First-principles data

Task: estimate the GGA-PBEsol result for the (100) surface of TaVN2 [Imm2] (8.5 Å film).
Answer: workfunction 4.33 eV

Task: estimate the RPBE result for the (010) surface of LiBC5 [Amm2] (3.8 Å film).
Answer: workfunction 5.60 eV

Q: What does GGA-PBEsol give for the PbCdTe2(10-10) surface [R-3m, No. 166] (3.9 Å slab)?
A: The workfunction is 4.19 eV.

Q: What does GGA-PBE give for the NbP(110) surface [I4_1md, No. 109] (8.2 Å slab)?
A: The workfunction is 3.93 eV.

Task: estimate the GGA-PBE result for the Pt2GeSi(100) surface [Pmn2_1, No. 31] (3.7 Å slab).
Answer: workfunction 4.83 eV

Q: What does GGA-PBEsol give for the ZrCuSiP(100) surface [P4/nmm, No. 129] (7.1 Å slab)?
A: The workfunction is 4.73 eV.

Task: estimate the rev-vdW-DF2 result for an atomically thin sheet of 3R graphite (C) (3-layer).
Answer: workfunction 4.45 eV
In experiments on C (graphene, P63/mmc), the work function is 4.39 eV (monolayer, threshold X-PEEM).

Task: estimate the GGA-PBE result for the NiFe(11-20) surface [R-3m, No. 166] (5.0 Å slab).
Answer: workfunction 4.28 eV

Q: What does revTPSS give for the (100) surface of marcasite-type RuSb2 [Pnnm] (6.0 Å film)?
A: The workfunction is 4.47 eV.

Q: What does RPBE give for the Nb2VN3(100) surface [Pmn2_1, No. 31] (7.3 Å slab)?
A: The workfunction is 3.86 eV.

Q: What does PBE+D3(BJ) give for an atomically thin sheet of 4Hc-TaSe2 (2-layer)?
A: The workfunction is 5.41 eV.
In the lab, TaSe2 (P63/mmc) shows a work function of 5.5 eV (film, 4 layers, in-situ ultraviolet photoemission).

Task: estimate the GGA-PBE result for a slab model of the (100) surface of PtGe2 (about 12 Å thick, with copper in place of the outermost germanium).
Answer: workfunction 4.23 eV